formula, symmetry, system, theory, remark, cell volume per atom [Å3/atom], lab value
carbon, "Fd-3m, no. 227", -1.5% [110] uniaxial strain, DFT-PBEsol, -, 6, "unstrained C (Fd-3m): volume = 5.67 Å³/atom (293 K, diffraction)"
rock-salt SnAs, Fm-3m, -, DFT-PBEsol, -, 23, -
tetrachlorostannane, "P-43m, no. 215", -, r²SCAN+D3(BJ), -, 30, -
NaCl-type silver monoiodide, -, (001) in-plane biaxial strain of -0.8%, PBE+D3, -, 28, unstrained AgI (P6mm): volume = 34.45 Å³/atom (diffraction)
ordered MnGa0.75Al0.25, "Pmmm, no. 47", -, DFT-PBEsol, -, 13, -
Zr2AlN, P63/mmc, +2% biaxial strain in the (0001) plane, PET-MAD-S 1.6 (machine-learned potential), -, 17, -
aluminum(III) oxide, "R3m, no. 160", -, DFT-r2SCAN, -, 9, Al2O3 (R-3c): volume = 8.47 Å³/atom (diffraction)
S4WZr, "P-6m2, no. 187", -, GFN1-xTB (tight binding), doubtful: it relaxed to a cell whose proportions differ from the given one's by over 8%, 19, -
WC-type CrC, P-6m2, -2% biaxial strain in the (0001) plane, rSCAN, -, 8, -
ordered Sc0.5In0.5N, "P4/mmm, no. 123", -0.75% [001] uniaxial strain, DFT-PBE, -, 12, -
Sn3Si7, I-4m2, +1.5% uniaxial strain along [001], DFT-r2SCAN, -, 24, -
HfS8TiZr2, "C222, no. 21", -, DFT-PBEsol, -, 22, -